CoAuSn4 (P4/mmm) was studied in mBEEF, where its E_form equals -0.15 eV atom⁻¹.

Within SevenNet-l3i5 (machine-learned potential), Ba2O8I3Br (C2, no. 5) (remark: doubtful: the cell is unstable against strain in DFT) is found to have a G_Hill of 9.23 GPa, an aggregate Young's modulus Y (VRH) of 23.89 GPa, a ν_H of 0.294, a longitudinal wave speed c_L in a polycrystal of 2.680 km s⁻¹, a speed of sound (shear waves, polycrystal) of 1.448 km s⁻¹ and a Debye temperature (elastic) of 168.6 K.

Zn2AsBr (I-42d, no. 122) (at the lattice parameters of Zn2PBr) was studied in PBEsol, where its static ε_r equals 11.8.

MgCd2ZnS3O (Pm, no. 6) was studied in HSE06, where its highest phonon frequency at q = 0 for the cell used in the calculation equals 527.7 cm^-1 and its enthalpy of mixing ΔH_mix from the Pm end members MgCd2ZnO4 and MgCd2ZnS4 equals 45.89 meV/atom.

B4P2AsSb (Pmm2, no. 25) was studied in DD-r2SCANH, where its theoretical smallest direct gap equals 1.447 eV.

Ba2SiS4 (Ama2) was studied in PBEsol, where its E_form equals -1.64 eV atom⁻¹.

Within r2SCAN+SOC, Mg2SnSe4 (I-42m, no. 121) is found to have an effective mass of electrons of 0.30 m_e.

Within PET-OMAD-S (machine-learned potential), Ir2Si (Fm-3m) is found to have a volume of 14.5 Å3/atom.

Within r2SCAN, CaO2 (Cmcm, no. 63) (+3% isotropic strain within the (001) plane) is found to have an energy difference ΔE with respect to the unstrained lattice of 10.49 meV/atom and an average in-plane stress (σ_xx + σ_yy)/2 (tensile > 0) of 4.042 GPa.

NbTi3Ge2 (I4mm, no. 107) was studied in PBEsol (remark: without LO-TO splitting), where its maximum zone-center phonon frequency (no LO-TO splitting) equals 355 cm^-1.

Within MS1, Mg4SnSe5 (Immm, no. 71) is found to have a theoretical energy gap of 0.73 eV.

Within r2SCAN-L, MoSbBi (I4/mmm, no. 139) (remark: doubtful: it includes the strain energy of another functional's geometry) is found to have an E_form of 0.11 eV atom⁻¹.

Mg2Zn3Se5 (R3m, no. 160) was studied in PBEsol, where its incompressibility equals 57 GPa.

Within HSE06, CsH2N (Cm, no. 8) is found to have a volume of 19.6 Å3/atom.

As measured, Mn3Sn (P63/mmc) has an ordered moment of 3 μB (hexagonal, AB-stacked breathing kagome, for Mn, neutron diffraction). Within HSE06, Ni3Sn-type Mn3Sn is found to have an average DOS within approximately ±0.2 eV of the Fermi level of 0.466 states/eV per atom, a spin polarization ratio near the Fermi energy of -59.27 % and a largest local spin magnetic moment μ_spin of 4.294 Bohr magnetons.

In the lab, CdS (F-43m) shows a highest zone-centre phonon of 246 cm⁻¹ (film, 4.1 nm, 100 K, in situ resonant Raman). Within AM05, wurtzite CdS (remark: without LO-TO splitting) is found to have a maximum zone-center phonon frequency (no LO-TO splitting) of 292 cm^-1.